rVV10 predicts that Se₆Ti₂W (#12) has a DOS within ~0.2 eV of EF of 0.578 states/eV per atom. GFN1-xTB (tight binding) gives PdNi3Si4 (Pm) (remark: doubtful: it relaxed to a cell whose proportions differ from the given one's by over 8%) an atomic volume of 14.4 Å3/atom. DFT (r2SCAN) predicts that Ge₂Si₂Ti₃V (#47) (+1.6% biaxial strain parallel to (001), zero out-of-plane strain) has an avg. NN distance rNN of 2.593 Å, a shortest bond length from V to its first coordination sphere of 2.571 Å and a first-shell V bond distance (max.) of 2.914 Å. vdW-DF-cx predicts that ordered In₀.₅Ga₀.₅P (#166) has a heat of formation of -0.03 eV atom⁻¹. TPSS predicts that IK₃Mo₂O₇ (#194) has a directionally averaged hole effective mass (harmonic mean) of 5.755 mₑ. DFT (LDA) gives HfO2 (P42/nmc) (at 9 GPa) a relative change in volume ΔV/V0 of -3.595 %. DFT (PBEsol) gives AlBN2 (P-4m2) (-1% biaxial strain in the (110) plane) a calculated Eg of 2.83 eV. LAK predicts that H₄K₂Na₂S₃Se (#8) (under +2.25% shear between [100] and [010]) has a conduction-band effective mass of 0.38 mₑ. LAK gives Ag₄Au (#68) (remark: doubtful: it includes the strain energy of another functional's geometry) a heat of formation of 0.16 eV atom⁻¹. Stillinger-Weber (force field) gives ordered HgSe₀.₅Te₀.₅ (#160) an atomic volume of 30.8 Å3/atom. PET-OMat-S (machine-learned potential) gives K₂MoCl₆ (potassium hexachloromolybdate(IV)) (#225) ((111)-plane biaxial strain: +1.5%) an atomic volume of 28.8 Å3/atom. Experimentally, unstrained K2MoCl6 (Fm-3m) has a volume of 26.55 Å³/atom (diffraction). HSE06@PBE predicts that AlGaInP₃ (#156) (ε_[11̄00] = -1.5%, uniaxial) has a calculated direct gap Eg,dir of 1.719 eV. DFT (r2SCAN) gives CuPt-ordered InP₀.₅As₀.₅ (#160) a calculated Eg of 0.51 eV. HSEsol gives double perovskite Ba₂CdO₆Os a highest spin moment of any atom of 1.462 μ_B. DFT (PBE) gives ordered Ga₀.₂₅Al₀.₇₅N (#215) a directionally averaged hole effective mass (harmonic mean) of 0.633 mₑ. DFT (LDA) predicts that LaNiZn (#189) has a heat of formation of -0.32 eV atom⁻¹.